hafnium niobium carbide HfNb5C5 [Cm] by AM05 -> density of states within about 0.4 eV of the Fermi level 0.286 states/eV per atom
BaYAgCuO5 [P4mm], +1% biaxial strain in the (001) plane, other dimensions held by DFT-PBE (remark: doubtful) -> magnetic moment 0.1 μB per atom
Ge3Si [P3m1], uniaxially strained by -1.5% along [0001] by DFT (LDA) -> lowest optical phonon at the zone centre (negative if imaginary) 53.20 cm⁻¹
Ba2LaCu3O6 [P4/mmm] by MACE-MPA-0 (machine-learned potential) -> formation energy -2.0 eV per atom
rock-salt zirconium mononitride by DFT-PBEsol -> lattice constant a 4.552 Å, density 7.410 g/cm³, mean distance to the nearest neighbour 2.276 Å; vs measured: a = 4.56 Å (cubic, 298 K), density = 7.09 g/cm³ (cubic, 298 K)
In4AlBN6 [P3m1] by PET-MAD-S 1.6 (machine-learned potential) (remark: without LO-TO splitting) -> highest zone-center phonon 1199 cm⁻¹
Al4GeO8 [C2/m] by SevenNet-l3i5+D3(BJ) (machine-learned potential) -> formation energy -2.8 eV per atom
InGaPAs [Pmm2] by DFT-PBEsol -> calculated band gap 0.3 eV
platinum palladium nickel germanide PtPdNi2Ge4 [Pm] by DFT-PBEsol -> formation energy -0.4 eV per atom
indium gallium arsenide In2Ga5As7 [P1] by DFT-PBE (remark: doubtful: it relaxed to a cell whose proportions differ from the given one's by over 8%) -> formation energy -0.3 eV per atom
Y2TaPO8 [Cm], in the unit cell of Ce2TaPO8 by DFT-PBE -> mean distance to the nearest neighbour 1.892 Å, mean distance from the Y site to its first shell of neighbours 2.428 Å
Al3PAsSb [P3m1] by r²SCAN0 -> calculated band gap 2.0 eV
Pt5NiGe2Si [Pm] by DFT-PBEsol -> density of states within about 0.2 eV of the Fermi level 0.255 states/eV per atom
Al2SnO5 [Pnma] by DFT-PBEsol -> density 4.476 g/cm³, mean distance to the nearest neighbour 1.808 Å, lattice constant a 7.876 Å, lattice constant b 6.201 Å, lattice constant c 7.676 Å, mean distance from the Sn site to its 4 nearest neighbours 1.974 Å
Ta2MoCN2 [Amm2] by PET-OMat-S (machine-learned potential) -> formation energy -0.7 eV per atom
tetragonal hafnia, uniaxially strained by +1.5% along [100] by DFT-PBE -> volume 11 Å³ per atom; vs measured: unstrained HfO2 (P21/c): volume = 11.53 Å³/atom (diffraction)